As measured, CdF2 (Fm-3m) has a formation enthalpy of -697.1 kJ/mol (298 K). We ran r²SCAN+D4 on fluorite CdF2 in Fm-3m and found that its enthalpy of formation is -2.52 eV/atom.
In experiments on MnPSe3 (R-3), the ordered moment is 3.6 μB (for Mn, 1.5 K, neutron powder diffraction). We ran vdW-DF2 on MnPSe3 in R-3 and found that its local spin moment on Mn is 4.27 μ_B.